Simulation summary

BaPd2Zn2 [I4/mmm, tetragonal]
functional: r²SCAN
volume: 21.2 Å³ per atom

CoAs [Pnma]
functional: a learned potential, on slabs that it relaxed and DFT didn't
mean surface energy of the equilibrium shape, from slabs that a learned potential relaxed and DFT didn't: 1.37 J/m²
share of the equilibrium shape on its main form of face, from slabs that a learned potential relaxed and DFT didn't: 31.9 %
flatness of the equilibrium shape, from slabs that a learned potential relaxed and DFT didn't: 1.09
elongation of the equilibrium shape, from slabs that a learned potential relaxed and DFT didn't: 1.01
sphericity of the equilibrium shape, from slabs that a learned potential relaxed and DFT didn't: 0.94

AlSn7O16 [Immm]
functional: r2SCANh
remark: the magnetic order is undecided
largest atomic moment: 0.20 μB
magnetisation: 0.04 T

Ba2Ca2P2O [I4/mmm, tetragonal]
functional: HSE06
computed least direct gap: 1.14 eV
computed band gap with spin-orbit coupling: 1.09 eV

matlockite-type praseodymium oxychloride
functional: DD-RSH-CAM
remark: 4f levels left out
computed excess of the least direct gap over the band gap by DD-RSH-CAM: 0.00 eV

FeCo4Al [P3m1, trigonal]
functional: r²SCAN
bulk modulus: 186 GPa

tetragonal perovskite barium titanate
functional: r2SCAN+rVV10
volume: 12.8 Å³ per atom
experimental value: volume 12.86 Å³/atom (diffraction)

Ba4Hf3O10 (001) surface [I4/mmm, tetragonal]
functional: r²SCAN
ionization energy: 4.00 eV